Computed values

PtNi3Ge2Si2 in Pm by MACE-MPA-0 (machine-learned potential) => average volume per atom 13.7 Å³/atom
rock-salt germanium selenide by rSCAN => average volume per atom 22.1 Å³/atom [expt.: GeSe (Pnma): volume = 22.57 Å³/atom (diffraction)]
ordered Mo0.25W0.75S2 in Imm2, (010) biaxial strain, ε = -3% by GFN1-xTB (tight binding) => average volume per atom 16.3 Å³/atom
HfTi2W3N6 in P3m1, (0001) biaxial strain, ε = -1% by r2SCAN meta-GGA => average volume per atom 10.1 Å³/atom
Pd8In3Bi in P-6m2 by MACE-MPA-0 (machine-learned potential) => average volume per atom 17.8 Å³/atom
ScTa in P4/mmm by MACE-MPA-0 (machine-learned potential) => average volume per atom 20.2 Å³/atom
bismuth arsenide in R3m by r2SCAN meta-GGA => average volume per atom 28.7 Å³/atom
rhombohedral potassium niobate in R3m, [11-20] axis strained uniaxially by +0.5% by MACE-MPA-0 (machine-learned potential) => average volume per atom 13.7 Å³/atom [expt.: unstrained KNbO3 (P4mm): volume = 12.98 Å³/atom (diffraction)]